Computed values

Crystal  Space group  Case  Theory  Remark  Top optical phonon [cm-1]  experiment
Nb<sub>2</sub>WB<sub>6</sub>  R-3m  -  PET-OMat-S (machine-learned potential)  without LO-TO splitting  815  -
HfTi2C2N  P3m1  -  MACE-MPA-0 (machine-learned potential)  without LO-TO splitting  631  -
ordered Hg<sub>0.5</sub>Zn<sub>0.5</sub>Te  I-42d  at 3 GPa  HISS  without LO-TO splitting  204  -
Pb4GeSn3  P-43m  -  DFT (r2SCAN)  without LO-TO splitting  170  -
Sr<sub>4</sub>SbBiO  I4mm  -  MACE-MPA-0+D3(BJ) (machine-learned potential)  without LO-TO splitting  272  -
ZrTiGeS<sub>6</sub>  P3m1  -  rVV10  without LO-TO splitting  364  -
2H-GaS  -  +2.25% uniaxial strain along [0001]  rev-vdW-DF2  without LO-TO splitting  354  unstrained GaS (layered hexagonal, P63/mmc): highest zone-centre phonon 359 cm⁻¹ (Raman spectroscopy)
Cd2Si2P3Sb  C2  -  DFT (PBEsol)  without LO-TO splitting  465  -
Ta<sub>2</sub>CrIr  P4/mmm  at 4 GPa  DFT (r2SCAN)  without LO-TO splitting  288  -
CsF<sub>2</sub>  I4/mmm  +5.4% shear strain between [110] and [001]  DFT (PBEsol)  doubtful: the differences between the cells may be largely numerical noise or rounding; without LO-TO splitting  302  -
Fe2Pd3Cu  P4/mmm  -  DFT (r2SCAN)  without LO-TO splitting  249  -
Ta8NiSi3  P422  -  MACE-MPA-0 (machine-learned potential)  without LO-TO splitting  383  -
ordered Ta<sub>0.4</sub>Nb<sub>0.6</sub>  Fmmm  -  HSEsol  without LO-TO splitting  168  -
CsBiTe<sub>2</sub>  R3m  -  DFT (PBEsol)  without LO-TO splitting  126  -
Zr<sub>3</sub>SSe<sub>3</sub>Te<sub>2</sub>  P3m1  -  r²SCAN+D3(BJ)  without LO-TO splitting  301  -
KTiO<sub>3</sub>  C2/m  on the lattice of KHfO3  DFT (r2SCAN)  without LO-TO splitting  831  -